DFT results

Compound; Space group; Case; experiment; Functional; Average volume per atom [Å³ per atom]
Li2Ca2BrCl5; P1; -; -; HSEsol; 23
HfSTe; P6₃mc; -; -; SCAN+rVV10; 27
K₂AlGaS₄; C2; -; -; PET-OMAD-S (machine-learned potential); 26
YRu₂RhB₂; Cmmm; -; -; r2SCAN; 13
IrPtGe₄; P4/mmm; -; -; MS0; 17
Cd₂HgZnSe₃S; Pmm2; -1.2% equibiaxial strain in (001); -; HSE06; 26
rutile NbO2; P42/mnm; at 2.5 GPa; NbO2 (I41/a) at ambient pressure: volume 11.59 Å³/atom (diffraction); HSE06; 12
Hf₃TiO₈; P4̄3m; -; -; TM; 11